Simulation summary

Calculations on a neutral zinc antisite on the vanadium site (Zn(V)) in VZn3Ga3 intermetallic (R-3m) (supercell size: 28 atoms) with PBEsol yield an electronic density of states near the Fermi level (within about 0.4 eV) of 0.319 states/eV per atom.
With r2SCAN, we obtain for Sr5MgIn4 intermetallic (P4/mmm) an electronic density of states near the Fermi level (within about 0.2 eV) of 0.520 states/eV per atom.
With HISS, we obtain for the (110) facet of Heusler Ru2TiSi (6.3 Å slab) a calculated bandgap of 0.00 eV. When bulk Ru2TiSi (Fm-3m) is measured, the band gap is 0.24 eV (polycrystal).
Calculations on an aluminum-on-nitrogen substitution (Al(N)) in CuBC4N4 (P-43m) (substitution level 1/16) with MS0 yield a net spin magnetization integrated over the cell of 2 Bohr magnetons and a maximum local spin moment of 0.779 Bohr magnetons.
Calculations on Au substituting for Sc (8-fold site) in Sc5Ge3 (P63/mcm) (1 in 20) with PBEsol yield an electronic density of states near the Fermi level (within about 0.4 eV) of 0.675 states/eV per atom.
With r2SCAN+rVV10, we obtain for a neutral antimony antisite on the nickel site (Sb(Ni)) (site 2 of 3) in calcium nickel indium antimonide Ca2Ni4InSb3 (P-4m2) (30-atom host supercell, chemical potentials taken from the elemental phases) a formation energy of 1.92 eV.
Calculations on the (110) facet of sodium silver carbide NaAgC2 (P4/mmm) (7.9 Å slab) with r2SCAN yield a CBM depth below vacuum of 3.56 eV.
Calculations on the (110) facet of Fe2Co intermetallic (I4/mmm) (7.9 Å slab) with PBEsol yield a magnetic moment of 2.35 μB/atom.
Calculations on a molybdenum-on-gallium substitution (Mo(Ga)) in chalcopyrite GaCuSe2 (I-42d) (12.5% Mo doping) with AM05 yield a net spin magnetization integrated over the cell of 1.042 Bohr magnetons and a maximum local spin moment of 0.805 Bohr magnetons.
Calculations on the (110) surface of Co3CuAl2 (P4mm) (5.9 Å film) with PBEsol yield an electronic density of states near the Fermi level (within about 0.2 eV) of 1.057 states/eV per atom, a spin polarization around the Fermi energy of -56.31 % and a maximum local spin moment of 1.430 Bohr magnetons.
Calculations on a neutral Ga interstitial in Ga3Al2N2P3 (I-4m2) (50-atom cell, from the pure elements) with PBEsol yield a formation energy of 1.67 eV.
With AM05, we obtain for the (110) surface of CaZnP (C2/m) (3.7 Å film) (remark: doubtful: it includes the strain energy of another functional's geometry) a surface formation energy of 1.12 J/m^2.
With PET-MAD-S 1.6 (machine-learned potential), we obtain for the (110) facet of lithium nickel silicide LiNi2Si (Fm-3m) (5.8 Å slab) a surface formation energy of 1.45 J/m^2.
Calculations on Rh8Cu intermetallic (I4/mmm) with r2SCAN yield a volume of 13.6 Å3/atom.
Calculations on the (10-10) facet of magnesium cadmium zinc sulfide MgCdZnS3 (P63mc) (6.9 Å slab) with HSE03 yield a calculated bandgap of 1.12 eV.
Calculations on a copper-on-aluminum substitution (Cu(Al)) in iron aluminum silicide Fe2Al3Si (Fd-3m) (substitution level 1/12) with HSE06 yield an electronic density of states near the Fermi level (within about 0.4 eV) of 0.298 states/eV per atom.
Calculations on an aluminum-on-silicon substitution (Al(Si)) (4-fold site) in calcium iridium zinc silicide Ca2Ir4ZnSi3 (P-4m2) (substitution level 1/9) with r2SCAN yield a unit-cell parameter a of 4.121 angstrom, a c of 10.03 angstrom, an average distance from the dopant site to its 4 nearest neighbors of 2.574 angstrom and a relative change in mean atomic volume of 0.518 %.
Calculations on a phosphorus-on-nitrogen substitution (P(N)) in Ir2LaB2N (I4/mmm) (substitution level 1/5) with LDA yield an electronic density of states near the Fermi level (within about 0.4 eV) of 0.169 states/eV per atom.
With HSE06, we obtain for the (10-10) facet of ThPtIn intermetallic (P-62m) (6.5 Å slab) an electronic density of states near the Fermi level (within about 0.2 eV) of 0.954 states/eV per atom.
With optB88-vdW, we obtain for neutral interstitial boron (B(i)) in barium palladium silver antimonide Ba2Pd3AgSb4 (P-4m2) (supercell size: 30 atoms) an electronic density of states near the Fermi level (within about 0.4 eV) of 0.370 states/eV per atom.
Calculations on a tellurium-on-sulfur substitution (Te(S)) in GeS2 (P42/nmc) (substitution level 1/16) with LDA yield a calculated widest DOS gap near the Fermi level EF of 0.247 eV and a calculated energy separation between the highest filled and lowest empty states of 0.247 eV. Measurements on undoped GeS2 (amorphous) find an optical gap of 3.15 eV.
Calculations on the cesium potassium cadmium phosphide CsKCd2P2 (P-3m1) with PBEsol yield a min. optical phonon freq. at Γ (imag. as negative) of 44.24 cm⁻¹.
Calculations on the (010) facet of Ca2Ni intermetallic (Pnma) (3.9 Å slab) with PBEsol yield a calculated bandgap of 0.00 eV.
Calculations on a rhenium-on-zinc substitution (Re(Zn)) (site 2 of 2) in alpha-V2Zn3O8 (substitution level 1/6) with PBEsol yield a calculated widest DOS gap near the Fermi level EF of 1.926 eV and a calculated energy separation between the highest filled and lowest empty states of 0.000 eV. When undoped V2Zn3O8 (Cmce) is measured, the band gap is 2.96 eV (powder, UV-vis absorption edge with integrating sphere).